Calculated properties

## BaC4O4 [I4/mcm]
HSE06 results
ε$_{s}$: 8

## Pt$_{4}$Be$_{3}$ intermetallic [I4$_{1}$/amd]
r²SCAN results
net spin moment: 0.0 μ_B/atom

## sodium niobium oxide NaNbO$_{2}$ [P6$_{3}$/mmc], temperature: 300, bands: hse06, carriers: holes, doping: 19
strained cells' stresses (r²SCAN) results
longitudinal modulus M passed to AMSET: 312 GPa

## SO$_{3}$ [P2$_{1}$/c]
HSE06 results
calculated energy gap: 7.5 eV

## K2Zn2BiP [Pmm2]
r²SCAN+rVV10 results
net spin moment: 0.0 μ_B/atom

## GaGeCl$_{3}$ [R$\bar{3}$]
optB86b-vdW results
ρ: 2.98 g/cm³

## InGaS2 [P-1]
r²SCAN results
V/N: 24 Å³/atom

## titanium tin oxide TiSnO$_{4}$ [Cmmm]
r²SCAN results
ρ: 5.67 g/cm³
E$_{hull}$ (compound itself excluded from the hull): 25 meV/atom
energy of cohesion: 5.79 eV per atom

## KBaAlF6 [P63mc]
r²SCAN results
ρ: 4.15 g/cm³
E$_{hull}$ (compound itself excluded from the hull): -1 meV/atom
energy of cohesion: 5.17 eV per atom

## CsRbAu$_{2}$ intermetallic [Fm$\bar{3}$m], carriers: holes
full matrix elements in PBEsol, on HSE06's bands results
hole mobility calculated with full matrix elements: 200 cm²/(V s)

## Y3ZrTe4 [Pm-3m]
r²SCAN results
V/N: 29 Å³/atom

## α-CrO(OH) [R3m]
HSE06+D3 results
heat of formation: -1.9 eV per atom
measured: Cr2O3(H2O) (phase not stated): formation enthalpy -358 kcal/mol (298 K)

## CaPd$_{2}$In intermetallic [Fm$\bar{3}$m]
PBE results
ρ: 7.79 g/cm³
E$_{hull}$ (compound itself excluded from the hull): 9 meV/atom
energy of cohesion: 3.56 eV per atom
D(E$_{F}$): 0.50 per eV per atom

## Ir$_{2}$TaGa intermetallic [I4/mmm]
PBEsol results
V/N: 15 Å³/atom

## Cu2ZrSeS2 [Pmma]
a calculation of effective masses (r²SCAN on HSE06's structure, without spin-orbit coupling) results
energy separation between the VBM and the opposite-spin valence band edge: 0.00 eV
average effective mass of the heavier carrier (r2SCAN): 0.47 mₑ

## calcium copper phosphide CaCuP [P6$_{3}$/mmc]
r²SCAN results
heat of formation: -1.0 eV per atom

## sodium scandium titanium oxide NaScTi$_{2}$O$_{6}$ [Pmn2$_{1}$]
HSE06 results
remark: without LO-TO splitting
top zone-centre optical mode: 822 cm⁻¹

## ScRhPtZn [F-43m]
r²SCAN results
net spin moment: 0.0 μ_B/atom

## Cs$_{2}$Ag$_{3}$BH$_{4}$ [P3m1]
r²SCAN+rVV10 results
heat of formation: -0.2 eV per atom

## lithium tungsten oxide Li$_{2}$WO$_{4}$ [Pnma]
HSE06 results
calculated minimum vertical gap between the valence and conduction bands: 6.61 eV

## NaY$_{2}$PS$_{2}$ [P$\bar{3}$m1]
r²SCAN results
V/N: 23 Å³/atom

## ThOs3Al2 [P6/mmm]
r²SCAN results
V/N: 17 Å³/atom

## PrBi2AuO4 [P4/mmm]
HSE06 results
remark: 4f levels left out
calculated minimum vertical gap between the valence and conduction bands: 1.25 eV

## Cs3Bi2Br9 [P-3m1]
HSE06 results
calculated energy gap: 3.1 eV
measured: optical gap 2.46 eV (layered vacancy-ordered perovskite, powder, UV-vis reflectance)

## NaCd4P3 [R-3m]
HSE06 results
calculated minimum vertical gap between the valence and conduction bands: 0.59 eV

## Ag$_{3}$SbI$_{6}$ [R3]
r²SCAN+rVV10 results
net spin moment: 0.0 μ_B/atom

## Ca$_{2}$LaSbO$_{6}$ [P2$_{1}$], temperature: 300
Boltzmann equation in PET-MAD, on a structure that the potential relaxed and DFT didn't results
Tr(κ$_{L}$)/3 at 300 K (BTE, ML interatomic potential): 2.40 W/m-K
mean phonon thermal conductivity κ$_{ph}$ at 300 K for isotopically pure material (Boltzmann transport, machine-learned force field): 2.40 W/m-K
avg. phonon linewidth/frequency (300 K, BTE, ML potential): 3.0 %
off-diagonal share of the lattice thermal conductivity at 300 K in an MLIP-based BTE calculation: 19 %
MLIP-BTE ratio of four-phonon to total scattering for heat-conducting modes at T = 300 K: 9 %
Λ$_{50}$ at 300 K (phonon BTE, MLIP): 26.6 nm

## Pb$_{2}$TeI$_{2}$ [P$\bar{3}$m1], carriers: electrons
PBEsol, with the gap widened to HSE06's results
ε$_{∞}$ (scissor-corrected to the HSE06 gap): 8.7
static relative permittivity ε$_{r}$ with the bandgap opened to match HSE06: 39.5

## tungsten beryllium boride WBeB [P$\bar{6}$m2]
PBEsol results
ρ: 12.31 g/cm³
D(E$_{F}$): 0.25 per eV per atom

## Sr$_{2}$AlSbO$_{6}$ [I4/mmm]
an optimally tuned hybrid (PBE-based, with a spin-orbit correction) results
calculated E$_{g}$,dir − E$_{g}$,fund (OT hybrid functional): 0.22 eV

## copper telluride Cu$_{3}$Te$_{2}$ [P4mm]
r²SCAN results
lowest plasma energy ħω_p over all polarisations: 2.86 eV
flat-surface absorptance averaged over the solar spectrum: 55 %
T$_{vis}$ (daylight, 200 nm thick film): 3 %
reflectance at 633 nm: 22 %
plasmonic quality factor −ε$_{1}$/ε$_{2}$ at 633 nm: 0.00
difference in %R between polarizations (λ = 633 nm): 14 points

## Zr2CN [R-3m]
PBEsol, Reuss's bound at 300 K results
PBEsol-calculated K$_{Reuss}$ at 300 K: 245 GPa